{"formula": "GeAsTe", "sg": "No. 160", "case": "pair: As Ge", "xc": "PET-MAD, in a cluster expansion on structures that the potential relaxed and DFT didn't", "remark": "or higher", "temperature of full disorder by a learned potential's cluster expansion [K]": 4000}
{"formula": "KCuThS3", "sg": "Cmcm", "xc": "DFT-HSE06", "calculated band gap [eV]": 2.96, "expt.": "band gap 2.95 eV (optical measurement)"}